Computed values

Calculations on zircon-type VErO4 with revTPSS yield an isotropic shear modulus of 52.6 GPa, an isotropic Young's modulus of 140 GPa, an isotropic Poisson's ratio of 0.332, an elastic constant C11 of 251 GPa, an elastic constant C12 of 50.2 GPa and an elastic constant C13 of 86.3 GPa. Measurements on it find a C11 of 256.6 GPa (Brillouin scattering), a C12 of 53 GPa (Brillouin scattering) and a C13 of 79 GPa (Brillouin scattering).